Formula & Space group & Method & Average volume per atom [Å^3/atom] & experiment \\
\hline
hexagonal LiBaP & #187 & r2SCAN & 25.4 & - \\
trigonal Bi₂Th₃O₆Se₃ & #164 & r2SCAN & 20.2 & - \\
cubic CuNi₃O₄ & #221 & r2SCAN & 9.1 & - \\
hexagonal strontia & #194 & HSE06 & 16.9 & SrO (Fm-3m): volume = 17.19 Å³/atom (298 K, diffraction) \\